Calculated properties

[r2SCAN+U] monoclinic CuScTi10O22 [C2/m, no. 12]: magnetic moment = 0.0 μB per atom
[DFT (r2SCAN)] trigonal CoNiZn [P-3m1, no. 164] (remark: the magnetic order is undecided): magnetic moment = 0.0 μB per atom
[r2SCAN+U] trigonal LiBaCuF6 [P312, no. 149]: modulus of rigidity = 22 GPa, elastic modulus (E) = 59 GPa
[DFT (r2SCAN)] trigonal NaTi2SnB3 [P-3m1, no. 164]: D_calc = 4.75 g/cm³, formation energy ΔE_cp relative to the most competing phases = 96 meV atom⁻¹, energy of cohesion = 5.34 eV per atom, density of states at the Fermi level = 0.24 per eV per atom
[r2SCAN+rVV10] orthorhombic Ag2SnTe2Se(010) slab [Cmc21, no. 36] (remark: perhaps lowered by a distortion): γ_surf = 0.3 J/m2
[DFT (r2SCAN)] orthorhombic NaNb2O4 [Pnnm, no. 58]: K_0 = 109 GPa
[DFT (r2SCAN)] trigonal Mg9W12(OH)2S24Br16(0001) slab [P3, no. 143]: γ_surf = 0.0 J/m2
[DFT (r2SCAN)] cubic perovskite KNbO3: mean atomic volume = 13 Å³/atom; vs experiment: KNbO3 (P4mm): volume 12.98 Å³/atom (diffraction)
[DFT (r2SCAN)] rhombohedral Sc7Ta8N16 [R-3m, no. 166]: magnetic moment = 0.0 μB per atom
[hybrid DFT (HSE06)] triclinic Cu2Se [P-1, no. 2]: computed direct band gap = 0.67 eV; vs experiment: Cu2Se (α, Fm-3m): band gap 1.25 eV
[hybrid DFT (HSE06)] Cs11TlBi4O12 [R3]: computed E_gap = 3.6 eV
[DFT (r2SCAN)] hexagonal CsSb4O6I [P6/mmm, no. 191]: mean atomic volume = 24 Å³/atom
[a hydrogen-like model (on r2SCAN+rVV10's band mass)] tetragonal PbCd7Be8Te16 [P-4, no. 81], H interstitial defect (remark: a hydrogen-like estimate): acceptor level above the VBM = 0.05 eV, ionization energy of the deepest defect level, measured from the nearer band edge = 0.05 eV
[hybrid DFT (HSE06)] orthorhombic Mn2TiO5 [Cmc21, no. 36]: enthalpy of formation = -2.3 eV per atom
[the Wannier-Mott model (on r2SCAN's masses and permittivity)] orthorhombic Pr2SiO4Te (remark: by the Wannier-Mott model; 4f levels left out): computed exciton binding energy included in the optical gap = 0.18 eV
[r2SCAN+rVV10] CdS [C2/m]: mean surface energy of the equilibrium morphology = 0.46 J/m2, proportion of the equilibrium particle surface occupied by the dominant facet type = 30 %, flatness of the Wulff polyhedron = 1.11, elongation of the equilibrium crystal habit = 1.16, sphericity of the Wulff shape = 0.90, E_f of a 5 nm nanoparticle = -0.634 eV per atom
[DFT (r2SCAN)] Tb6ThSe8 [Cmcm], (001) surface: r²SCAN ΔE_ads(H) = -0.35 eV
[hybrid DFT (HSE06)] tetragonal perovskite PbTiO3: computed E_gap = 3.1 eV
[DFT (r2SCAN)] YCoC2 [P41] (remark: the magnetic order is undecided): magnetic moment = 0.0 μB per atom
[hybrid DFT (HSE06)] rhombohedral Na4BiNb3O12 [R-3, no. 148]: computed E_gap = 3.8 eV
[DFT (r2SCAN)] La12IrIn4 [Im-3m], no spin: mean atomic volume = 32 Å³/atom
[DFT (r2SCAN)] triclinic Mg5PtV12O36 [P-1, no. 2]: mean atomic volume = 11 Å³/atom
[r2SCAN+D4] monoclinic Ta5SeS2 [Pm, no. 6]: enthalpy of formation = -0.7 eV per atom
[r2SCAN+rVV10] Na3TaSe4 [P-421c]: magnetic moment = 0.0 μB per atom
[DFT (r2SCAN)] Li6TaSb17O48 [P1], (01-1) surface (remark: may be polar): γ_surf = 1.7 J/m2
[DFT (r2SCAN)] tetragonal Zr3Sb(101) slab [P42/n, no. 86]: γ_surf = 1.5 J/m2
[r2SCAN+U] triclinic Al3WMo4O20 [P-1, no. 2] (remark: the magnetic order is undecided): largest atom-resolved magnetic moment = 0.73 μ_B, magnetization = 0.00 T, energy change from FM to the most stable non-FM ordering = -1 meV per magnetic atom
[DFT (r2SCAN)] Li5CoN3 [C2/m]: enthalpy of formation = -0.4 eV per atom
[r2SCAN with the RPA's correction] Li2AcPt3 [P6/mmm], neutral Pt vacancy: RPA-corrected platinum vacancy formation energy = 2.43 eV
[hybrid DFT (HSE06)] triclinic Ti4SnO10 [P-1, no. 2]: computed direct band gap = 3.45 eV
[optB86b-vdW] monoclinic Ga3IO8 [P2, no. 3]: mean atomic volume = 10 Å³/atom
[DFT (r2SCAN)] tetragonal ZrZnGa2(100) slab [P4/mmm, no. 123]: γ_surf = 1.5 J/m2